Calculated properties

Task: estimate the LDA result for InGa2NAs2 [Cm].
Answer: E_f -0.19 eV per atom

Q: What does PBEsol give for BeZnSe2 [I-42d]?
A: The E_f is -0.73 eV per atom.

Q: What does HSE06+D3(BJ) give for TiZr3SeTe7 [Pm, no. 6]?
A: The E_f is -1.04 eV per atom.

Q: What does PET-OMat-S (machine-learned potential) give for Be2Si2P3Bi [C2, no. 5]?
A: The E_f is -0.14 eV per atom.

Q: What does r2SCAN give for Mn3HgS2Te2 [P3m1, no. 156] (remark: not the ground state)?
A: The E_f is -0.62 eV per atom.

Q: What does HSE06 give for indium phosphate (InPO4) [F-43m, no. 216]?
A: The E_f is -2.00 eV per atom.

Q: What does HSE06 give for Sr2Rh [Fm-3m, no. 225]?
A: The E_f is -0.15 eV per atom.

Task: estimate the TM result for Zr6Cr3NiIr2 [Cmmm] (remark: doubtful: it includes the strain energy of another functional's geometry).
Answer: E_f -0.27 eV per atom

Q: What does r2SCAN give for ScGa2Al3 [P-4m2, no. 115]?
A: The E_f is -0.24 eV per atom.

Q: What does r2SCAN give for VFeCoAl [F-43m, no. 216]?
A: The E_f is -0.31 eV per atom.

Q: What does SevenNet-0+D3(BJ) (machine-learned potential) give for Ag2Bi2O2SSe [P4mm, no. 99]?
A: The E_f is -0.74 eV per atom.

Task: estimate the r2SCAN result for Zn4AlGa3P4O4 [P1, no. 1].
Answer: E_f -1.04 eV per atom

Task: estimate the MACE-MPA-0 (machine-learned potential) result for Co3Pt6CuNi2 [C2/m, no. 12].
Answer: E_f -0.06 eV per atom

Q: What does r2SCAN+D4 give for lanthanum nitride (LaN) [I-43m, no. 217]?
A: The E_f is -1.32 eV per atom.
In the lab, LaN (Fm-3m) shows a formation enthalpy of -299.4 kJ/mol, or -1.552 eV/atom (298 K).

Q: What does MS2 give for Y3ScO [Pm-3m] (remark: doubtful: it includes the strain energy of another functional's geometry)?
A: The E_f is -1.14 eV per atom.

Task: estimate the GAM result for Cs2HfBr6 [R-3m].
Answer: E_f -1.64 eV per atom
In experiments on Cs2HfBr6 (Fm-3m), the formation enthalpy is -2.065 eV/atom (298 K).

Q: What does revTPSS give for ruthenium diselenide (RuSe2) [P42/mnm, no. 136]?
A: The E_f is -0.10 eV per atom.
When RuSe2 (Pa-3) is measured, the formation enthalpy is -162.1 kJ/mol (298.15 K, static decomposition pressures).

Task: estimate the LDA result for VCo [Pm-3m, no. 221].
Answer: E_f -0.07 eV per atom

Q: What does r2SCAN give for ScAgSSe [R3m, no. 160]?
A: The E_f is -1.37 eV per atom.

Task: estimate the SCAN result for YScInN3 [Imm2] (remark: doubtful: it includes the strain energy of another functional's geometry).
Answer: E_f -1.35 eV per atom

Task: estimate the HSE06 result for Cs2RbNa3As2 [R-3m, no. 166].
Answer: E_f -0.35 eV per atom

Q: What does rev-vdW-DF2 give for Hf2TiSe4S2 [C2/m, no. 12] (remark: doubtful: it includes the strain energy of another functional's geometry)?
A: The E_f is -1.46 eV per atom.

Q: What does LDA give for Rh3P3I5Cl [P31m, no. 157]?
A: The E_f is -0.68 eV per atom.

Q: What does HSE06 give for TaVN2 [Pmm2]?
A: The E_f is -1.25 eV per atom.

Q: What does HSE06 give for AgInTeSe [P1, no. 1] (remark: doubtful: it includes the strain energy of another functional's geometry)?
A: The E_f is -0.32 eV per atom.

Q: What does OFR2 give for Sc2NiAg [Fm-3m, no. 225]?
A: The E_f is -0.33 eV per atom.

Q: What does r2SCAN give for W2Cr3Fe [Amm2]?
A: The E_f is 0.29 eV per atom.

Task: estimate the MACE-MPA-0 (machine-learned potential) result for Ba2MgCd3Sb4 [C222, no. 21].
Answer: E_f -0.55 eV per atom

Task: estimate the r2SCAN+rVV10 result for Ga5N4As [Imm2, no. 44].
Answer: E_f -0.46 eV per atom

Q: What does r2SCAN-L give for CaTiB4 [P6/mmm, no. 191]?
A: The E_f is -0.63 eV per atom.

Task: estimate the r2SCAN result for HfNbSiN [R3m].
Answer: E_f -0.85 eV per atom

Q: What does SevenNet-l3i5 (machine-learned potential) give for CdY2SiO6 [R-3, no. 148]?
A: The E_f is -2.69 eV per atom.